Computed values

Task: estimate the rVV10 result for CuAu-ordered CuAlSe2 (P-4m2) (-1.6% uniaxial strain along [110]).
Answer: mean atomic volume 21.9 A^3/atom
In the lab, unstrained CuAlSe2 (I-42d) shows a volume of 21.54 Å³/atom (diffraction).

Q: What does MS0 give for RhPtZnGa (Pmmm) (remark: doubtful)?
A: The Fermi-surface average of vF is 5.857 10⁵ m/s.

Q: What does HSE give for Zr5Al (Cmmm)?
A: The ΘD (elastic) is 316.3 K.

Q: What does GGA-PBEsol give for YSbV2O8 (P2)?
A: The bulk elastic modulus is 51 GPa.

Q: What does r2SCAN+D3(BJ)-ATM give for Cu2CdGeTe4 (I-42m) (+0.8% uniaxial strain along [001])?
A: The computed minimum direct energy gap is 0.187 eV.

Q: What does WC give for LaY2Ga (P4/mmm)?
A: The electronic density of states near the Fermi level (within about 0.2 eV) is 1.018 states/eV per atom and the Fermi-surface average of vF is 2.947 10⁵ m/s.

Q: What does PET-OMat-S (machine-learned potential) give for Ga3AlN3P (R3m)?
A: The bulk elastic modulus is 132 GPa.

Task: estimate the PET-OMAD-S+D3(BJ) (machine-learned potential) result for CaMg2Bi2 (P-3m1) (at 2 GPa).
Answer: κl,avg (300 K) 5.994 W m-1 K-1, κ_lat ⊥ c at 300 K 5.683 W m-1 K-1, lattice contribution to the c-axis thermal conductivity at 300 K 6.615 W m-1 K-1 and κl,avg (300 K, no isotope scattering) 6.017 W m-1 K-1
In the lab, CaMg2Bi2 (P-3m1) at ambient pressure shows a thermal conductivity of 2.9 W/(m K) (polycrystal, 302 K, less the electrons' part).

Task: estimate the MACE-MPA-0 (machine-learned potential) result for Ca3AlO (Pm-3m).
Answer: formation energy per atom -1.34 eV atom⁻¹

Q: What does r²SCAN give for HgRh2NiC (P4/mmm)?
A: The lowest optical-branch frequency at the BZ center (negative for an imaginary mode) is 79.89 cm⁻¹.

Q: What does GGA-PBEsol give for NaCa2PO (P4/mmm)?
A: The reciprocal of the direction-averaged inverse hole effective mass is 0.224 m₀, the isotropic shear modulus μ (Hill approximation) is 50.73 GPa, the Hill-averaged Young's modulus is 121.0 GPa, the second-order elastic constant C11 is 145.9 GPa and the second-order elastic constant C12 is 40.15 GPa.

Q: What does SevenNet-l3i5 (machine-learned potential) give for Rb2ZnI3Cl (Immm)?
A: The mean atomic volume is 39.4 A^3/atom.

Q: What does GGA-PBEsol give for fluorite CaF2 (+2% uniaxial strain along [110])?
A: The energy difference ΔE with respect to the unstrained lattice is 1.562 meV/atom and the σ_uniaxial (tensile > 0) is 1.879 GPa.

Q: What does SevenNet-0 (machine-learned potential) give for CrB-type CaSi (remark: without LO-TO splitting)?
A: The highest Γ-point phonon frequency is 294 cm⁻¹.
Experimentally, CaSi (Cmcm) has a highest zone-centre phonon of 355.9 cm⁻¹ (film, micro-Raman at room temperature).

Q: What does PBEsol+U give for GdTaO4 (P2/c) (+1.5% shear strain between [010] and [100])?
A: The total magnetic moment per atom is 1.17 Bohr magnetons per atom.
In the lab, unstrained GdTaO4 (C2/c) shows a saturation moment per atom of 1.147 μB (powder, saturating magnetisation at 2 K and 9 T).

Q: What does r²SCAN give for Sc5GaN6 (P2/m)?
A: The average nearest-neighbor distance at the 6-coordinate Ga site is 2.209 Å.

Q: What does LDA give for HfS (P63/mmc)?
A: The electronic density of states near the Fermi level (within about 0.4 eV) is 0.325 states/eV per atom.

Task: estimate the HSE result for KCuS (Cmcm).
Answer: computed minimum direct energy gap 1.624 eV and reciprocal of the direction-averaged inverse hole effective mass 0.369 m₀

Q: What does GGA-PBEsol give for Ga4Al2N5Sb (P3m1)?
A: The electronic density of states near the Fermi level (within about 0.4 eV) is 0.094 states/eV per atom.

Q: What does GGA-PBEsol give for Ba5SSe4 (Immm) (remark: without LO-TO splitting)?
A: The highest Γ-point phonon frequency is 191 cm⁻¹.

Q: What does HSE give for Ir2B3 (P63/mmc)?
A: The lowest optical-branch frequency at the BZ center (negative for an imaginary mode) is 78.18 cm⁻¹.

Q: What does RPA@r2SCAN give for GaAlBAs3 (Imm2)?
A: The formation energy per atom is -0.24 eV atom⁻¹.

Q: What does GGA-PBEsol give for YTi2N3 (P-3m1)?
A: The formation energy per atom is -1.81 eV atom⁻¹.

Q: What does MACE-MPA-0 (machine-learned potential) give for ZnSc2In (Pmmm)?
A: The lowest optical-branch frequency at the BZ center (negative for an imaginary mode) is 101.4 cm⁻¹.